* barium platinate (BaPtO3) (Cmcm): DFT-LDA ΔEf -1.8 eV atom⁻¹
* HfRu4Pt (F-43m): PBEsol+DMFT long-time d-shell moment in the paramagnet (maximum over sites) 0.291 μB, maximum instantaneous local moment of a d shell 1.594 μB, ratio of the quasiparticle effective mass to the band mass 1.299
* Na2SnZrTe4 (P2/m): r2SCAN meta-GGA ΔEf -0.9 eV atom⁻¹
* NbNi2Ag (P4/mmm): DFT-LDA theoretical band gap 0.0 eV
* InYO2 (P63/mmc): DFT-LDA (remark: without LO-TO splitting) maximum zone-center phonon frequency (no LO-TO splitting) 584 1/cm
* Ga3BP4 (Pmm2): GFN1-xTB (tight binding) minimum optical phonon frequency ω_min at the Γ point (imaginary modes negative) 81.36 1/cm
* InAl3Ga2N6 (Cm), -1.5% biaxial strain in the (001) plane: HSE06 hybrid DFT theoretical band gap 3.8 eV
* B1 calcium telluride: PBEsol0 theoretical band gap 2.9 eV; vs experiment: optical gap 4.1 eV
* Mg2PbGeN4 (Pmn21): r2SCAN meta-GGA effective mass of electrons 0.16 m₀
* ScSbTe (P4/nmm): HSE06 hybrid DFT DOS near EF (about ±0.2 eV) 0.364 states/eV per atom
* In3AlBi4 (R3m): HSE06 hybrid DFT DOS near EF (about ±0.2 eV) 0.034 states/eV per atom
* zinc blende ZnO: DFT (PBEsol) crystallographic density Dx 5.743 g/cc, mean NN distance 1.970 Å, unit-cell edge length a 4.549 Å, average distance from the Zn site to its 4 nearest neighbors 1.970 Å; vs experiment: a = 4.47 Å (zinc-blende); ZnO (zincite, P63mc): density 5.68 g/cm³ (from specific gravity)